First-principles data

PBE+D3(BJ) gives beta-silicon nitride (P6_3/m) (initialized in the P63 phase) a cell volume per atom of 10.4 Å^3/atom. Experimentally, it has a volume of 10.39 Å³/atom (150 K, diffraction). PET-MAD-S 1.6 (machine-learned potential) gives Na2AlBC2 (P-6m2) (at 4 GPa) a cell volume per atom of 11.8 Å^3/atom. PET-OMat-S (machine-learned potential) gives wurtzite AlSb (P63mc) a cell volume per atom of 30.2 Å^3/atom. As measured, AlSb (F-43m) has a volume of 28.86 Å³/atom (diffraction). rVV10 gives PbSeO3 (lead selenite) (P2_1/m) (biaxially strained by -0.8% in the (001) plane) a cell volume per atom of 16.2 Å^3/atom. As measured, unstrained PbSeO3 (P21/m) has a volume of 15.93 Å³/atom (diffraction). non-SCC DFTB (tight binding) gives orthorhombic tridymite (silica) (C222_1) (biaxially strained by -2.4% in the (001) plane) a cell volume per atom of 13.3 Å^3/atom. In experiments on unstrained SiO2 (C2221), the volume is 15.08 Å³/atom (diffraction). MACE-MPA-0 (machine-learned potential) predicts that Hf4TaC5 (I4/mmm) has a cell volume per atom of 12.2 Å^3/atom. optB88-vdW predicts that BaFCl (P4/nmm) has a cell volume per atom of 23.6 Å^3/atom. Experimentally, it has a volume of 23.56 Å³/atom (diffraction). revPBE gives ZnAg3 (Cmmm) a cell volume per atom of 17.7 Å^3/atom. PET-OMat-S (machine-learned potential) predicts that Ni3Pd (Cmmm) (at 16 gigapascals) has a cell volume per atom of 11.3 Å^3/atom. GGA-PBEsol predicts that Ba3TaTi2O9 (Cmmm) has a cell volume per atom of 12.9 Å^3/atom. LDA predicts that TaNbP2 (Imm2) (ordering with Imm2 symmetry, 17% of pairs unlike) has a cell volume per atom of 15.3 Å^3/atom. GGA-PBE gives InCuSn (I4/mmm) a cell volume per atom of 22.0 Å^3/atom.